First-principles data

formula & symmetry & system & theory & remark & result & measured \\
\hline
Ge$_2$SbScSe$_5$ & P3m1, trigonal & - & MACE-MPA-0 (machine-learned potential) & doubtful: it includes the strain energy of another functional's geometry & formation enthalpy -0.62 eV atom⁻¹ & - \\
γ-Si$_3$N$_4$ & Fd-3m, cubic & - & PBEsol & - & calculated E$_g$ (direct) 3.348 eV & band gap = 5.05 eV (γ, spinel, direct) \\
ZrTa$_3$Si$_4$ & Pmm2, orthorhombic & external pressure of 3 GPa & PBEsol & doubtful: the cell's symmetry or starting geometry may have kept it from a lower structure & cell volume per atom 15.8 Å3/atom & - \\
ilmenite-type MgSnO3 & R-3 & - & PBE & - & average electron effective mass 0.30 m_e & - \\
L10 FeNi & P4/mmm & - & LDA & - & density of states N(E) averaged over approximately E$_F$ ± 0.2 eV 0.782 states/eV per atom; mean carrier speed at the Fermi energy 3.670 10⁵ m/s; near-E$_F$ spin polarization -5.05 %; largest atomic spin magnetic moment 2.301 μ_B & Fe0.5Ni0.5 (alloy, Fm-3m): ordered moment = 2.54 μB (single crystal, for Fe, 300 K, disordered, neutron scattering) \\
GeSc$_2$Te$_4$ & R-3m, rhombohedral & - & r2SCAN+D3(BJ) & - & formation enthalpy -0.36 eV atom⁻¹ & - \\
Pb6HgZnSe8 & P2/m & - & GFN1-xTB (tight binding) & - & polycrystalline shear modulus in the Voigt-Reuss-Hill approximation 29.70 GPa; Hill-averaged Young's modulus 79.41 GPa & - \\
CuPdSn & I4/mmm, tetragonal & - & PBE & - & (ρλ)_c 16.92 10⁻¹⁶ Ω m² & - \\
YPt$_3$B & R-3m, rhombohedral & - & PET-OMat-S (machine-learned potential) & without LO-TO splitting & maximum zone-center phonon frequency (no LO-TO splitting) 431 cm⁻¹ & - \\
NaCl-type AgCl & - & - & MACE-MPA-0 (machine-learned potential) & - & cell volume per atom 22.3 Å3/atom & volume = 21.33 Å³/atom (diffraction) \\
SnO$_2$ & Imma, orthorhombic & - & PBEsol & - & formation enthalpy -1.47 eV atom⁻¹ & SnO2 (rutile, P42/mnm): formation enthalpy = -138.8 kcal/mol \\
ordered MnSe$_{0.5}$Te$_{0.5}$ & C222, orthorhombic & uniaxially strained by -2% along [001] & PBEsol & - & cell length a 5.844 angstrom; lattice parameter b 6.026 angstrom; unit cell dimension c 5.802 angstrom; ρ$_{calc}$ 5.144 g/cm^3; average nearest-neighbor distance ⟨d$_{NN}$⟩ 2.508 angstrom; minimum distance from Te to its nearest neighbors 2.646 angstrom & - \\
ordered In$_{0.5}$Ga$_{0.5}$S$_{0.5}$Te$_{0.5}$ & Pm, monoclinic & +2.4% equibiaxial strain in (001) & PBE & doubtful: the k-points may have missed a band edge, or a crossing of bands & average electron effective mass 0.40 m_e & - \\
Ga3NO3 & P63/m & +2.4% biaxial strain in the (10-10) plane & PBEsol & - & strain energy 9.341 meV atom⁻¹; average in-plane normal stress (+ tensile, − compressive) 4.860 GPa & - \\
ZrSe$_2$ & P4$_2$/nmc, tetragonal & - & SevenNet-0 (machine-learned potential) & - & cell volume per atom 23.9 Å3/atom & - \\
zinc-blende GaN & F-43m, cubic & - & GFN1-xTB (tight binding) & - & energy relative to wurtzite -10.80 meV atom⁻¹ & - \\
WReS$_3$Se & - & free-standing 2D crystal, uniaxial ΔL/L$_0$ = +3% along the in-plane direction orthogonal to a shortest lattice vector & LDA & doubtful & electron work function 4.80 eV & - \\
ZrSi$_7$C$_8$ & P3m1, trigonal & - & PBE & - & orientationally averaged effective hole mass (harmonic average) 0.321 m_e & - \\
Ba$_2$RuNbO$_6$ & P4/mmm, tetragonal & - & MACE-MPA-0 (machine-learned potential) & - & polycrystalline shear modulus in the Voigt-Reuss-Hill approximation 70.68 GPa; Hill-averaged Young's modulus 184.1 GPa; C11 256.1 GPa; C12 105.0 GPa; C13 113.8 GPa; C33 220.3 GPa & - \\
Hg$_3$SeTe$_2$ & C222, orthorhombic & - & r²SCAN & - & cell volume per atom 30.0 Å3/atom & - \\
Hf$_2$WTiO$_8$ & Cmm2, orthorhombic & - & LDA & - & net magnetic moment μ 0.11 μB per atom & - \\
ordered Sc$_{0.5}$Ga$_{0.5}$N & P4/mmm, tetragonal & using the ScAlN$_2$ cell parameters & PET-MAD-S 1.6 (machine-learned potential) & - & lowest q = 0 optical phonon frequency ν$_{opt}$ (minus sign if imaginary) 162.4 cm⁻¹ & - \\
Nb$_4$BPSe$_2$ & P-3m1, trigonal & - & SevenNet-l3i5 (machine-learned potential) & doubtful: it relaxed to a cell whose proportions differ from the given one's by over 8% & formation enthalpy -0.70 eV atom⁻¹ & - \\
RuFe$_2$Pt & P4/mmm, tetragonal & - & SCAN & not the ground state & net magnetic moment μ 2.14 μB per atom & - \\